Computed values

Experiment gives Ag3CuS2 (I41/amd) an optical gap of 1.05 eV (at room temperature, by diffuse reflectance, on a powder). At the LC-ωPBE level, jalpaite (Ag₃CuS₂) (structure relaxed at the r²SCAN level) shows a computed least direct gap of 5.63 eV.